Within vdW-DF2, Rb3Sb2Br9 in P-3m1 is found to have an enthalpy of formation of -1.2 eV/atom.

CeIn3 in Pm-3m was studied in r²SCAN, where its enthalpy of formation equals -0.5 eV/atom. In the lab, it shows a formation enthalpy of -47.88 kcal/mol (AuCu3 type, 298 K, DTA).

monoclinic CuF2 was studied in revPBE+D3, where its unit-cell edge length a equals 3.426 Å, its b-axis length equals 4.597 Å, its unit-cell parameter c equals 5.373 Å and its unit-cell angle β equals 120.23 degrees. Experimentally, CuF2 (P21/c) has a = 3.302, b = 4.56, c = 5.352 Å (295 K, powder X-ray diffraction, on the paper's own axes).

A-type Pr2O3 in P-3m1 was studied in r2SCAN0 (remark: 4f levels left out), where its calculated direct band gap equals 6.56 eV.

Within BLYP, chalcopyrite ZnGeP2 in I-42d is found to have a static dielectric constant of 15. As measured, it has a static permittivity of 11.48 (chalcopyrite).

perovskite KMgF3 in Pm-3m was studied in PBE, where its enthalpy of formation equals -3.3 eV/atom.

Within optB86b-vdW, Mn3Ta2O8 in I41/a (remark: in its own antiferromagnetic order) is found to have a magnetic moment per atom of 0.0 μ_B/atom.

CaNb2O6 in Pbcn was studied in HSEsol, where its electronic dielectric constant equals 4.15.

Rb2In2(Te4O10)(TeO3)2 in P-1 (on the r2SCAN structure) was studied in r2SCAN0, where its calculated direct band gap equals 5.40 eV.

Within r2SCAN+D4, Li3Al2 in R-3m is found to have an average volume per atom of 16 A^3/atom.

cubic perovskite CsSnCl3 was studied in vdW-DF3-opt2, where its unit-cell edge length a equals 5.533 Å. As measured, it has a = 5.589 Å (powder XRD).

Within AM05, beta-GaN is found to have a TO phonon frequency at Γ of 535 1/cm. As measured, GaN (F-43m) has a zone-centre TO phonon of 555 cm⁻¹ (zincblende, 298 K, Raman).

YbAgGe in P-62m was studied in OFR2, where its Yb spin magnetic moment m_s equals 0.00 μ_B. As measured, it has an ordered moment of 1.62 μB (for Yb, neutron diffraction).

Within an optimally tuned hybrid with spin-orbit coupling, InPS4 in I-4 (on the r2SCAN structure) is found to have a calculated direct band gap of 4.22 eV. In experiments on it, the band gap is 3.44 eV.

rutile TiO2 was studied in PET-OMat (a learned potential that was trained on PBE), at its own relaxed structure and not DFT's, where its average volume per atom equals 11 A^3/atom. Measurements on it find a volume of 10.39 Å³/atom (diffraction).

Mn2SiO4 in Pnma was studied in LAK, where its shear modulus (isotropic average) equals 52.5 GPa, its E (polycrystalline average) equals 139 GPa, its ν_iso equals 0.322, its elastic tensor component C11 equals 169 GPa, its elastic tensor component C12 equals 93.0 GPa and its elastic tensor component C13 equals 86.5 GPa. In the lab, it shows a shear modulus of 53.1 GPa (single crystal, 295 K, Brillouin spectroscopy) and a Poisson's ratio of 0.315 (300 K, isotropic aggregate average, from elastic constants).

cubic ZnSe was studied in rev-vdW-DF2 (remark: without LO-TO splitting), where its highest phonon wavenumber at q = 0 (without LO–TO splitting) equals 201 1/cm. In experiments on it, the highest zone-centre phonon is 205 cm⁻¹ (zinc blende, powder, 300 K, Raman scattering).

CaAlSiN3 in Cc was studied in r2SCANh, where its calculated direct band gap equals 4.62 eV. In experiments on CaAlSiN3 (orthorhombic, Cmc21), the band gap is 4.91 eV.

TiCl4 in P21/c was studied in HSEsol, where its average volume per atom equals 34 A^3/atom. Measurements on TiCl4 (P21/c) find a volume of 29.62 Å³/atom (150 K, diffraction).

rock-salt EuSe in Fm-3m was studied in HSEsol, where its electronic dielectric constant equals 6.74. When it is measured, the electronic permittivity is 5.

Within r2SCANh, NaIn(TeO3)2 in Pbca (on the r2SCAN structure) is found to have a calculated direct band gap of 4.26 eV.

Within optB86b-vdW, CuSCN in Pbca is found to have a calculated E_gap of 2.4 eV. Measurements on CuSCN (phase not stated) find a band gap of 3.4 eV (p-type).

GdAgGe in P-62m was studied in r2SCAN0, where its enthalpy of formation equals -0.7 eV/atom.

Within OFR2, beta-GaS in P63/mmc is found to have a shear modulus (isotropic average) of 17.7 GPa, an E (polycrystalline average) of 43.1 GPa, a ν_iso of 0.222, an elastic tensor component C11 of 115 GPa, an elastic tensor component C12 of 29.5 GPa and an elastic tensor component C13 of 6.0 GPa. When it is measured, the C11 is 157 GPa (β, single crystal, Brillouin scattering), the C12 is 33 GPa (295 K, ultrasound) and the C13 is 15 GPa (β, single crystal, Brillouin scattering).